| Crystal | Space group | Functional | Volume [Å³/atom] | measured |
|---|---|---|---|---|
| moissanite-6H (silicon carbide) | - | PBEsol | 10.3 | volume 10.36 Å³/atom (6-layer polytype, diffraction) |
| LiInCo4Se8 | F-43m | PBEsol | 19.0 | - |